the Lu-Hf compound Lu2Hf (C2/m, No. 12) was studied in r²SCAN, where its computed band gap equals 0.0 eV.
The (110) face of Pd-Pb compound PdPb2 (Fm-3m, No. 225) was studied in r²SCAN+rVV10, where its surface energy equals 0.7 J/m2.
When NaAu(IO3)4 (P1) is measured, the band gap is 2.6 eV. Within HSE, NaAu(IO3)4 (C2, No. 5) is found to have a computed least direct gap of 3.75 eV.
Ge: germanium with 2 O added and 1 Ge removed, in charge state −2, structure bb4e51 was studied in r²SCAN, where its energy from the start equals -0.41 eV.
Within VASP (PBEsol with hybrid band edges), 4H-SiC co-doped with Al (10^18 cm⁻³) and Ge (10^19.8 cm⁻³) and grown at 1400 °C with an anion share of 1 is found to have a log10 of the holes per cm³ of 15.97, a log10 of the compensating charge per cm³ of 13.11 and a supersaturation of -0.0354 eV.
sodium-doped SnS with a dopant concentration of 10^19.6 cm⁻³, annealed at 350 °C after growth at 500 °C, an anion share of 1 and a hydrogen partial pressure of 10^−4 bar was studied in HSE (33% exact exchange) defect energies in mass action (remark: hydrogen from H2 or its compound with the anion, whichever gives it the lower chemical potential; in holes, at the solubility limit), where its log10 of the doping limit per cm³ equals 19.78.
The (0001) surface of Pt2Ga2Pb (P63/mmc) was studied in learned potential, on a structure that it relaxed and DFT didn't, where its adsorption energy of C by a learned potential, which relaxed the structure equals 3.24 eV, its adsorption energy of CH3 by a learned potential, which relaxed the structure equals 0.52 eV and its adsorption energy of C less that of CH3 by a learned potential, which relaxed the structure equals 2.72 eV.
Within our DFT code (PBEsol), Si: the Si(001) surface with 1 Cl, 1 P and 4 H added, structure 65623b is found to have an energy from the start of -3.38 eV.
LZC (R-3, No. 148) was studied in r²SCAN+rVV10, where its net moment equals 0.0 μB/atom.
Within our DFT code (PBE), TiN on nitride planes Al·Al·Al·Al·Al·Al·Al·Al·Al·Al·Al on GaN at +0% strain, In in channel plane 5 (remark: planes in order from the GaN) is found to have a sheet density of 24.0 10¹²/cm², a least buckling of a nitride plane of 0.58 Å and a depth of the electron gas of 9.88 Å.
Within VASP (PBEsol with hybrid band edges), a crystal of GaAs grown at anion share 1 and a temperature of 800 °C, with beryllium doping of 10^18.8 per cm³ (remark: in holes, at the solubility limit) is found to have a log10 of the doping limit per cm³ of 19.70.
Within rev-vdW-DF2, Zr2BBr2 (R-3m, No. 166) is found to have a net moment of 0.0 μB/atom.